ordered Zr₀.₅Ti₀.₅H₂ (space group C2/m)
functional: DFT (PBE)
volume: 8.3 Å³ per atom

Ga₂YLaO₆ (space group P4/mmm), at a pressure of 3 GPa
functional: DFT (PBE)
volume: 11.5 Å³ per atom

Ge₂Pb₅C₅ (space group P3m1), at a pressure of 1 GPa
functional: PET-OMat-S (machine-learned potential)
volume: 19.3 Å³ per atom

NiSbTe₄ (space group P2/m), +0.8% strain applied along the [100] axis
functional: PBE+D3(BJ)
volume: 26.0 Å³ per atom

Co3Ni4Sn4 (space group P3m1)
functional: DFT (PBEsol)
volume: 14.1 Å³ per atom

sulphur (space group P3₁21)
functional: PET-MAD-S 1.6+D3(BJ) (machine-learned potential)
volume: 25.0 Å³ per atom
lab value: S (Fddd): volume 25.76 Å³/atom (298 K, diffraction)

C49 hafnium disilicide
functional: MACE-MPA-0 (machine-learned potential)
volume: 16.1 Å³ per atom
lab value: volume 16.23 Å³/atom (diffraction)

ZnSiSb₂ (space group R3m)
functional: PBE+D3(BJ)
volume: 27.4 Å³ per atom

europium(II) telluride (space group Fm3̄m)
functional: r2SCAN+rVV10
volume: 34.2 Å³ per atom
lab value: volume 35.68 Å³/atom (diffraction)

SnGe₄SeTe₄ (space group R3m), +0.75% strain applied along the [0001] axis
functional: PET-OMat-S (machine-learned potential)
volume: 28.6 Å³ per atom

cobalt digermanide (space group Cmce)
functional: SevenNet-0 (machine-learned potential)
volume: 14.7 Å³ per atom

ordered Zr₀.₂₅Ti₀.₇₅Si₂ (space group Amm2), +0.75% strain applied along the [100] axis
functional: DFT (PBEsol)
volume: 14.6 Å³ per atom

FeKAsO₄ (space group P2₁2₁2₁)
functional: PBE+U
volume: 16.7 Å³ per atom

α-cristobalite SiO2 (space group P41212)
functional: DFT (PBEsol)
volume: 14.9 Å³ per atom
lab value: volume 14.27 Å³/atom (diffraction)

Sn₃Ti₂O₁₀ (space group P4̄2₁m)
functional: DFT (r2SCAN)
volume: 11.4 Å³ per atom

Mn₂OS (space group P2₁/m), biaxial ε∥ = -0.8%, (100) plane
functional: SevenNet-l3i5 (machine-learned potential)
remark: doubtful: it relaxed to a cell whose proportions differ from the given one's by over 8%
volume: 15.7 Å³ per atom